Simulation summary

When bulk SiBiTe3 (R-3) is measured, the band gap is 0.25 eV (infrared absorption edge). According to TASK, a 2D form of trigonal SiBiTe3 (P-31m) (2 layers) has a calculated VBM–CBM gap of 1.9 eV.
According to DFT (PBEsol), trigonal FeCo4(10-11) (P-3m1) (8.5 Å film) has a density of states N(E) averaged over approximately EF ± 0.2 eV of 1.028 states/eV per atom, a spin polarization near EF of -65.55 % and a max. atomic spin moment ms of 2.759 μB.
At the DFT (r2SCAN) level, Au substituting for Cd in BeCdSi2As4 (I-4) (1 in 4) shows a substitution energy of 0.9 eV.
According to DFT (r2SCAN), rhombohedral InGa3AsSb3(11-20) (R3m) (10.8 Å film) has a mean nearest-neighbour distance of 2.593 Å, a slab thickness d between the centres of the outermost atoms of 9.892 Å and a minimum nearest-neighbour distance of 2.412 Å.
According to PET-OMat-S (machine-learned potential), VWMo2Si8 (Cmm2) has a bulk elastic modulus of 198 GPa.
According to TM, neutral v_Au (next to 3 Ca, 1 Ga and 5 Mg) in monoclinic Ca2Mg3Au2Ga (Cm) (48-atom cell, from the pure elements) (remark: doubtful: it includes the strain energy of another functional's geometry) has a ΔEf of 1.9 eV.
According to vdW-DF-cx, neutral Sb_i in monoclinic ordered InAs0.25Sb0.75 (Pm) (32-atom cell, from the pure elements) (remark: doubtful: it includes the strain energy of another functional's geometry) has a ΔEf of 2.1 eV.
According to DFT (PBEsol), monoclinic Pt5Ni3Cu8 (C2/m) has a density of states N(E) averaged over approximately EF ± 0.4 eV of 0.783 states/eV per atom.
Experimentally, NaLa2RuO6 (P21/c) has an ordered moment of 1.87 μB (monoclinic double perovskite, for Ru, 4 K, neutron powder diffraction). At the HISS level, double perovskite NaLa2RuO6 (remark: not the ground state) shows a calculated maximum gap around the Fermi energy of 3.412 eV, a calculated E_gap (HOMO-LUMO) of 3.412 eV and a max. atomic spin moment ms of 1.972 μB.
According to hybrid DFT (HSE06), BaPdIn (P213) has a density of states N(E) averaged over approximately EF ± 0.4 eV of 0.547 states/eV per atom.
At the DFT (PBEsol) level, the (110) surface of Au3Ge2 (P-1) (8.9 Å film) shows an electron work function of 4.8 eV.
According to HISS, neutral v_Si in tetragonal CaRuFeSi2 (I-4m2) (25-atom cell) (remark: doubtful: the cells may be in different spin or electronic states, so their differences needn't come from the stated change) has a density of states N(E) averaged over approximately EF ± 0.4 eV of 0.342 states/eV per atom.
At the HSEsol level, Ba2P (Fd-3m) shows a calculated VBM–CBM gap of 0.0 eV.
According to DFT (PBEsol), the (10-10) surface of ScTiNi (P-62m) (14.5 Å film) has an electron work function of 3.5 eV.
At the DFT (r2SCAN) level, orthorhombic CrRu2(010) (Pnma) (6.0 Å film) (remark: doubtful) shows a density of states N(E) averaged over approximately EF ± 0.2 eV of 0.840 states/eV per atom, a spin polarization near EF of 13.96 % and a max. atomic spin moment ms of 3.206 μB.
According to DFT (r2SCAN), tetragonal YSi3 (I4/mmm) has a density of states N(E) averaged over approximately EF ± 0.4 eV of 0.334 states/eV per atom.